- SnGe2O6 (C2), -2.4% biaxial strain in the (001) plane: r²SCAN longest distance from O to its first shell of neighbours 1.950 Å
- MgZn6O7 (R3m): SevenNet-0+D3(BJ) (machine-learned potential) formation energy -1.65 eV per atom
- Ga2TeSe (P-6m2), ordered, space group P-6m2, 5% unlike pairs: PBE+D3(BJ) volume 27.2 Å³ per atom
- HfSi4C5 (P3m1): GGA-PBE hole mass (harmonic mean over directions) 0.723 m_e
- Ta4MoWCo2 (P4/mmm): WC net magnetic moment 0.25 μB per atom
- ReSSe (P-6m2): PBE+rVV10L density of states within about 0.2 eV of the Fermi level 0.833 states/eV per atom
- pyrite-type gold diantimonide: vdW-DF2 calculated band gap 0.00 eV [lab value: band gap = 0 eV (a metal, no gap)]
- 1T-hafnium(IV) sulfide (P-3m1), (0001)-plane biaxial strain: +1.6%: PBE+D3(BJ) volume 22.1 Å³ per atom
- SnSi2 (Imma): GGA-PBEsol volume 24.4 Å³ per atom
- Mn2Ge2Se3Te (Pm): rev-vdW-DF2 density of states within about 0.2 eV of the Fermi level 0.274 states/eV per atom, spin polarisation near the Fermi level -15.89 %, largest spin moment on one atom 4.262 μB
- Ga7P5As2 (R3m): GGA-PBE bulk modulus 72 GPa
- GeHfO4 (Cmmm): r²SCAN hole mass (harmonic mean over directions) 1.661 m_e
- Ge2SiN4 (Cc): LAK (remark: doubtful) hole mass (harmonic mean over directions) 1.354 m_e
- L12 Au3Ni, P = 8 GPa: GGA-PBE (remark: without LO-TO splitting) highest zone-center phonon frequency 183 cm⁻¹
- ZrTa2NbN4 (Cmmm): GGA-PBEsol density of states within about 0.2 eV of the Fermi level 0.385 states/eV per atom
- MgZn3O4 (I-42m), +0.75% biaxial strain in the (100) plane: GGA-PBE volume 12.4 Å³ per atom
- Ta3Nb3AsP5 (Cm): PET-MAD-S 1.6 (machine-learned potential) (remark: without LO-TO splitting) highest zone-center phonon frequency 387 cm⁻¹
- In2Ga4P5As (Cm): revPBE hole mass (harmonic mean over directions) 0.225 m_e
- Si3C2Ge (P6_3mc): LDA volume 12.6 Å³ per atom
- Ge5Si (P3m1), (11-20)-plane biaxial strain: +0.75%: GGA-PBE strain normal to the (11-20) plane -0.297 %
- dihafnium sulfide (Hf2S) (P6_3/mmc), P = 4 GPa: GGA-PBE lowest optical phonon at the zone centre (negative if imaginary) 77.62 cm⁻¹
- GeSb2S4 (R3m): LDA (remark: doubtful: the gap is so narrow that the bands may be inverted) mean electron effective mass 0.17 electron masses
- Pb2HfTiO6 (I4/m): GGA-PBEsol calculated band gap 2.14 eV
- SnWS3Se (Ima2): r²SCAN calculated band gap 0.00 eV
- Sr3Ru2SnO9 (P4/mmm): MACE-MPA-0 (machine-learned potential) elastic constant C44 68.24 GPa, Poisson's ratio (Hill average) 0.309, longitudinal speed of sound in a polycrystal 6.361 km/s, transverse speed of sound in a polycrystal 3.341 km/s, elastic Debye temperature 472.3 K
- CuMoP2S6 (C2): rev-vdW-DF2 volume 19.4 Å³ per atom
- InGa3As4 (P3m1): r²SCAN mean electron effective mass 0.04 electron masses
- 2H-WSSe: rev-vdW-DF2 calculated band gap 0.89 eV [lab value: WSSe (P3m1): optical gap = 1.9 eV (film, 1 layer, 0 K, photoluminescence)]
- Au3In2Ag (C2/m), P = 2 GPa: GGA-PBEsol calculated band gap 0.00 eV
- HfVO4 (I-4m2), started as I-4m2: GGA-PBE density of states within about 0.2 eV of the Fermi level 0.551 states/eV per atom, spin polarisation near the Fermi level 99.29 %, largest spin moment on one atom 0.838 μB
- ScTaGe4 (F222), +1.6% strain applied along the [100] axis: GGA-PBEsol density of states within about 0.2 eV of the Fermi level 0.354 states/eV per atom
- In2Al5BN8 (P3m1), P = 3 GPa: HSE06@PBE calculated smallest direct gap 2.109 eV